Simulation summary

Crystal	Symmetry	Case	observed	Method	Remark	Result
rhombohedral PbZn4S3Se2	R3m	-	-	HLE17	-	theoretical smallest direct gap 1.971 eV
tetragonal Y2HfN2S2	I4/mmm	-	-	GGA-PBEsol	-	formation energy from the elements -1.87 eV per atom
tetragonal LaBi2O4Cl	P4/mmm	-0.5% (001) biaxial strain	-	HISS	-	strong-absorption onset (α = 10 μm⁻¹) 4.638 eV; optical reflectance for 589 nm light 14.38 %; index of refraction at 589 nm 2.221; absorption index k at 589 nm 0.000; index of refraction at 193 nm 3.007; absorption index k at 193 nm 1.026
Co4ZnAl3	P4/mmm	-	-	PET-OMat-S (machine-learned potential)	-	cell volume per atom 11.6 Å^3/atom
montroydite (HgO)	-	-	band gap = 1.9 eV (powder)	DSH	-	theoretical band gap 3.19 eV
monoclinic Hf3Ru4N7	C2/m	-	-	LDA	-	theoretical band gap 0.00 eV
orthorhombic Ba2CaAu	Pmmn	-2.4% (100) biaxial strain	-	r²SCAN	-	a-axis length 4.347 angstrom; length of lattice vector b 11.05 angstrom; unit-cell parameter c 7.267 angstrom; D_calc 4.868 g cm⁻³; mean nearest-neighbour distance 3.174 angstrom; d_min(Ca–first shell) 2.952 angstrom
tetragonal TiAuAg	I4mm	-	-	TM	-	magnetic moment 0.17 μ_B/atom
tetragonal Ta6Mo	I4/mmm	-	-	r²SCAN	-	a-axis length 3.267 angstrom; unit-cell parameter c 23.23 angstrom; D_calc 15.83 g cm⁻³; mean nearest-neighbour distance 2.827 angstrom; d_min(Mo–first shell) 2.791 angstrom; longest Mo bond length in the first coordination shell 2.791 angstrom
tetragonal NaAlTiSe4	I-4	-	-	SCAN	-	conduction-band effective mass 0.99 m_e
cubic K2LiGaF6	Fm-3m	-	a = 7.97 Å (powder X-ray diffraction)	GGA-PBEsol	-	a-axis length 7.942 angstrom; D_calc 3.565 g cm⁻³; mean nearest-neighbour distance 2.103 angstrom
orthorhombic PtSi4	Ccce	P = 2.5 GPa	-	v2-sregTM	-	electronic DOS in a window of about ±0.2 eV centered on the Fermi energy 0.103 states/eV per atom
monoclinic Mg2ZrCrN4	P2/m	-	-	r²SCAN	-	magnetic moment 0.25 μ_B/atom
triclinic C14H14Cl2N2OZn	P-1	-	-	r²SCAN+D3(BJ)	doubtful: the cell isn't fully relaxed	theoretical smallest direct gap 2.085 eV
orthorhombic Mn5Pt	Pmmm	-	-	SevenNet-l3i5 (machine-learned potential)	-	K0 250 GPa
Ce3Co2Zn2	C2/m	at 9 GPa	-	PET-OMat-S (machine-learned potential)	-	cell volume per atom 18.0 Å^3/atom
RuRhNi2Cu8	I4/mmm	-	-	MACE-MPA-0 (machine-learned potential)	-	C44 98.44 GPa; Poisson's ratio from the Hill-averaged bulk and shear moduli 0.333; longitudinal sound velocity vl (polycrystalline) 4.958 km s⁻¹; polycrystalline transverse sound velocity 2.482 km s⁻¹; Debye characteristic temperature from elastic data 359.7 K
tetragonal Ta2MnRu3	P4/mmm	-	-	GGA-PBEsol	-	electronic DOS in a window of about ±0.2 eV centered on the Fermi energy 0.524 states/eV per atom; spin polarization near the Fermi level 15.98 %; max. atomic spin moment ms 3.566 μ_B; magnetocrystalline anisotropy energy E_MCA (positive favors an easy axis) 0.107 meV atom⁻¹; magneto-crystalline anisotropy energy (MAE) per volume (positive values favour an easy axis) 1.153 MJ/m³; orbital magnetic moment of the most magnetic element 0.027 μ_B
tetragonal ordered Ta2Se0.25S0.75	I4mm	P = 12 GPa	-	r²SCAN+D3(BJ)	-	relative change in volume ΔV/V0 -8.308 %
rhombohedral SbB4P5	R3m	-	-	GGA-PBEsol	-	formation energy from the elements -0.23 eV per atom
trigonal CaMg2AsSb	P3m1	-	-	PET-OMat-S (machine-learned potential)	-	G_VRH 28.86 GPa; aggregate Young's modulus Y (VRH) 70.89 GPa; C11 84.34 GPa; C12 30.29 GPa; C13 22.76 GPa; C33 72.90 GPa
tetragonal Mn3Pt	P-4m2	-	-	MACE-MPA-0 (machine-learned potential)	doubtful	formation energy from the elements -0.20 eV per atom
hexagonal SrPd3Au2	P6/mmm	-	-	GGA-PBEsol	-	formation energy from the elements -0.46 eV per atom
monoclinic Fe2Co2Cu5Au3	Cm	-0.5% (001) biaxial strain	-	HSE12s	-	theoretical band gap 0.00 eV
cubic Rb2PdH6	Fm-3m	-	-	GGA-PBEsol	-	K0 15 GPa
GdHO2	P21/m	-	-	HSE06+BSE	-	n at 589 nm including e–h interaction 1.935
tetragonal Sr4CaCd	P4/mmm	-	-	r²SCAN	-	C33 19.64 GPa; C44 10.92 GPa; Poisson's ratio from the Hill-averaged bulk and shear moduli 0.285; longitudinal sound velocity vl (polycrystalline) 2.946 km s⁻¹; polycrystalline transverse sound velocity 1.614 km s⁻¹; Debye characteristic temperature from elastic data 149.3 K
rhombohedral Zr2WTi2C5	R-3m	R-3m configuration, 25% heteroatomic pairs	-	PET-MAD-S 1.6 (machine-learned potential)	-	formation energy from the elements -0.81 eV per atom
triclinic Pd2Co13	P-1	-	-	r²SCAN	-	electronic DOS in a window of about ±0.4 eV centered on the Fermi energy 0.842 states/eV per atom; spin polarization near the Fermi level -70.19 %; max. atomic spin moment ms 1.993 μ_B
orthorhombic SrPd5Ge2	Immm	P = 12 GPa	-	GGA-PBEsol	-	electronic DOS in a window of about ±0.2 eV centered on the Fermi energy 0.355 states/eV per atom
trigonal CdAg2C2O6	P-3	-	-	r²SCAN	doubtful: it includes the strain energy of another functional's geometry	formation energy from the elements -1.09 eV per atom
trigonal Ge2Zn2SeTe3	P3m1	-	-	rev-vdW-DF2	-	formation energy from the elements -0.11 eV per atom